[DFT (PBE)] MnP-type vanadium monoarsenide: atomic volume = 15.4 A^3/atom
[PET-OMat-S (machine-learned potential)] MnP-type nickel monosilicide: atomic volume = 12.1 A^3/atom; vs experimental value: volume 12.10 Å³/atom (diffraction)
[DFT (PBE)] TiCoSi in Pnma: atomic volume = 13.1 A^3/atom
[PET-OMat-S (machine-learned potential)] Mg-Cd-In compound Mg2Cd3In3 in P1 (remark: doubtful): atomic volume = 23.9 A^3/atom
[r2SCAN meta-GGA] AlSb in F-43m: atomic volume = 29.5 A^3/atom; vs experimental value: volume 28.86 Å³/atom (diffraction)
[Tersoff (force field)] α-cristobalite SiO2 in P41212: atomic volume = 15.3 A^3/atom; vs experimental value: volume 14.40 Å³/atom (338 K, diffraction)
[DFT (PBE)] indium gallium aluminum arsenide (In2Ga2AlAs5) in R3m: atomic volume = 26.0 A^3/atom
[PBE+D4] Cu2Cd Laves phase in P63/mmc: atomic volume = 14.5 A^3/atom